Simulation summary

InAl3O6 (Cm), -0.5% biaxial strain in the (001) plane by PBE+D3(BJ) → volume 10.6 Å³ per atom
lanthanum orthoniobate (LaNbO4) (P-4m2) by hybrid DFT (HSE06) → computed band gap 2.79 eV [measured: LaNbO4 (C2/c): optical gap 4.35 eV (from a fit that allows for excitons, at an unstated temperature, by diffuse reflectance, on a powder)]
L10 AuCu (P4/mmm), at 3 GPa by WC (remark: doubtful) → mean Fermi velocity 10.80 10⁵ m/s
Al4Zr2C5 (R-3m), -1.5% biaxial strain in the (0001) plane by DFT (r2SCAN) → density of states within about 0.4 eV of the Fermi level 0.154 states/eV per atom, energy relative to the unstrained cell 8.422 meV/atom, mean in-plane stress, positive in tension -7.684 GPa
Ga2In3N4As (Imm2) by DFT (r2SCAN) → density of states within about 0.2 eV of the Fermi level 0.122 states/eV per atom
Al2InGaO6 (R3) by DFT-LDA → computed smallest direct gap 2.765 eV
β-H2CdO2, -0.8% biaxial strain in the (0001) plane by PBE+D3(BJ) → static dielectric constant 7.9
RbCoTa2O7 (Pmma) by DFT (r2SCAN) → largest spin moment on one atom 1.790 μB
Li4AlTaO6 (Amm2) by DFT (PBEsol) → hole mass (harmonic mean over directions) 1.971 m_e
CuPt-ordered InAlP2 (R3m), +2.25% uniaxial strain along [11-20] by rev-vdW-DF2 → energy relative to the unstrained cell 3.533 meV/atom, uniaxial stress, positive in tension 2.143 GPa
Ba2ZrTiO6 (P4/mmm), +3% uniaxial strain along [001], other dimensions held by DFT (r2SCAN) → computed band gap 2.14 eV [measured: unstrained Ba2ZrTiO6 (alloy, Pm-3m): band gap 3.3 eV (diffuse reflectance)]
FeNiO2 (C2/m) by DFT (PBEsol) → formation energy -0.79 eV per atom
CaF2-type nickel disilicide by vdW-DF2 → elastic constant C44 54.07 GPa, Poisson's ratio (Hill average) 0.343, longitudinal speed of sound in a polycrystal 6.159 km/s, transverse speed of sound in a polycrystal 3.010 km/s, elastic Debye temperature 412.0 K
ZrSi2C2Sn (Imm2) by DFT (r2SCAN) → computed band gap 0.00 eV
WTaCAl (R3m) by DFT-LDA → density of states within about 0.2 eV of the Fermi level 0.751 states/eV per atom, mean Fermi velocity 3.790 10⁵ m/s
BaSrZrTiO6 (Pmm2), -1.5% uniaxial strain along [001] by hybrid DFT (HSE06) → computed smallest direct gap 3.986 eV